First-principles data

hexagonal BiTeCl (P6_3mc, no. 186) by DFT (LDA) -> theoretical band gap 1.07 eV; vs expt.: band gap 0.7 eV (polar hexagonal layered, optical spectroscopy)